DFT results

1. SnSi₂N₄ in P2₁/m, No. 11: GFN1-xTB (tight binding) (remark: doubtful: this method may have relaxed the cell to another structure than the given one) volume per atom 12.2 Å^3/atom
2. Ta₂LaNaO₆ in P4/mmm, No. 123, under biaxial strain of -1% in the (110) plane: GGA-PBEsol cell parameter a 4.005 Å, unit cell dimension c 7.890 Å, mass density 8.135 g cm⁻³, average distance from each atom to its closest neighbor 2.141 Å, minimum distance from Na to its nearest neighbors 2.803 Å, longest Na–X distance (X = first-shell neighbor) 2.888 Å
3. ZnMg₃O₄ in Cmmm, No. 65: GGA-PBE mass density 4.313 g cm⁻³, average distance from each atom to its closest neighbor 2.122 Å, cell parameter a 6.035 Å, b-axis length 8.539 Å, unit cell dimension c 3.023 Å, minimum nearest-neighbour distance for Zn 2.161 Å
4. L12 In₃Y: r²SCAN incompressibility 60 GPa
5. NbTa₂N₃ in R32, No. 155: SevenNet-l3i5 (machine-learned potential) Voigt–Reuss–Hill shear modulus 193.1 GPa, VRH Young's modulus 485.9 GPa, elastic stiffness constant C11 562.9 GPa, elastic stiffness constant C12 242.9 GPa, elastic stiffness constant C13 151.1 GPa, elastic stiffness constant C33 810.2 GPa
6. TiZr₂N₂O in I4/mmm, No. 139: vdW-DF2 (remark: doubtful: it includes the strain energy of another functional's geometry) E_form -2.03 eV/atom
7. Sn₂GeSiO₈ in Cmm2, No. 35: DFT-LDA (remark: doubtful: it includes the strain energy of another functional's geometry) E_form -2.22 eV/atom
8. Sn₂CuAu in C2/m, No. 12, uniaxial strain ε = -2% along [001]: GGA-PBEsol density of states within about 0.4 eV of the Fermi energy 0.367 states/eV per atom
9. NbVS₄ in Cmmm, No. 65: GGA-PBEsol longest Nb–X distance (X = first-shell neighbor) 2.478 Å
10. PbRuO3 in Pm-3m, on the lattice of BaRuO3: HSE theoretical bandgap energy 0.00 eV
11. H₄MgCdO₄ in C2/m, No. 12: HSE06@PBE theoretical smallest valence-to-conduction band gap at the same k-point 4.633 eV
12. La3In in P63/mmc, -2.4% biaxial strain in the (10-10) plane: GGA-PBEsol volume per atom 30.0 Å^3/atom [measured: unstrained La3In (Pm-3m): volume = 32.88 Å³/atom (diffraction)]